In experiments on TiN (Fm-3m), the volume is 9.51 Å³/atom (diffraction).
Task: estimate the DFT-PBE result for rock-salt titanium(III) nitride (Fm-3m).
Answer: volume 9.6 Å³ per atom

Task: estimate the MACE-MPA-0 (machine-learned potential) result for RuNbO4 (Cmmm) ((100)-plane biaxial strain: +1.6%).
Answer: volume 11.9 Å³ per atom

Q: What does DFT-PBE give for Sn2GeSiO8 (Pmmm)?
A: The volume is 10.7 Å³ per atom.

Task: estimate the MACE-MPA-0 (machine-learned potential) result for MgGeTi2O6 (R3).
Answer: volume 11.4 Å³ per atom

Task: estimate the DFT-PBEsol result for In2GeSiO7 (Cm) ((001)-plane biaxial strain: -3%).
Answer: volume 12.1 Å³ per atom

Experiment gives AuSn2 (Pbca) a volume of 23.88 Å³/atom (diffraction).
Task: estimate the PET-OMat-S (machine-learned potential) result for AuSn2 (Fm-3m).
Answer: volume 26.1 Å³ per atom

Experimentally, Pt (Fm-3m) has a volume of 15.09 Å³/atom (diffraction).
Task: estimate the MS2 result for face-centered cubic platinum.
Answer: volume 14.9 Å³ per atom

Q: What does DFT (LDA) give for WSi (Cmmm)?
A: The volume is 14.0 Å³ per atom.

Task: estimate the rigid-ion Morse (force field) result for BaSrZr2O6 (Amm2) (remark: doubtful).
Answer: volume 14.6 Å³ per atom

Task: estimate the rigid-ion Morse (force field) result for Ba2TiSnO6 (P4/mmm) (P = 5 GPa).
Answer: volume 13.0 Å³ per atom

Experiment gives PbTe (Fm-3m) a volume of 33.61 Å³/atom (298 K, diffraction).
Task: estimate the GFN1-xTB (tight binding) result for rock-salt PbTe (Fm-3m).
Answer: volume 30.1 Å³ per atom

Measurements on unstrained LiZnPS4 (I-4) find a volume of 20.96 Å³/atom (diffraction).
Q: What does SevenNet-l3i5 (machine-learned potential) give for LiZnPS4 (I-4) (-3% biaxial strain in the (001) plane)?
A: The volume is 21.5 Å³ per atom.

Task: estimate the PET-MAD-S 1.6 (machine-learned potential) result for SnSi4C5 (Imm2).
Answer: volume 11.4 Å³ per atom

In the lab, TaRu (Pm-3m) shows a volume of 16.19 Å³/atom (diffraction).
Q: What does DFT-PBE give for B2 TaRu?
A: The volume is 16.0 Å³ per atom.

Q: What does DFT-PBE give for Hf3TiS8 (Pmm2)?
A: The volume is 26.5 Å³ per atom.

Task: estimate the DFT-PBE result for Hf3Si3N8 (Pm).
Answer: volume 13.4 Å³ per atom

Task: estimate the MACE-MPA-0 (machine-learned potential) result for Li2NaPb (Fm-3m).
Answer: volume 22.1 Å³ per atom

Q: What does PET-OMat-S (machine-learned potential) give for ScNb3 (P2/m) (-1% uniaxial strain along [100])?
A: The volume is 19.2 Å³ per atom.

In the lab, CrP (Pnma) shows a volume of 12.47 Å³/atom (diffraction).
Task: estimate the DFT-PBEsol result for MnP-type CrP (Pnma).
Answer: volume 11.7 Å³ per atom

When unstrained LaNiBN (P4/nmm) is measured, the volume is 13.29 Å³/atom (diffraction).
Q: What does DFT-PBEsol give for LaNiBN (P4/nmm) (+2.4% biaxial strain in the (110) plane)?
A: The volume is 13.0 Å³ per atom.

In the lab, LaAlO3 (Pm-3m) at ambient pressure shows a volume of 11.08 Å³/atom (diffraction).
Q: What does PET-OMAD-S (machine-learned potential) give for LaAlO3 (Imma) (at 2 GPa)?
A: The volume is 10.9 Å³ per atom.

Q: What does DFT-PBEsol give for ZrGeSi2O8 (Imm2)?
A: The volume is 9.6 Å³ per atom.

In experiments on unstrained PtSn4 (Ccce), the volume is 23.39 Å³/atom (diffraction).
Q: What does MACE-MPA-0 (machine-learned potential) give for PtSn4 (Ccce) ((001)-plane biaxial strain: +1.5%)?
A: The volume is 24.9 Å³ per atom.

Q: What does DFT-PBEsol give for Pb2TeSeO6 (Pm)?
A: The volume is 16.2 Å³ per atom.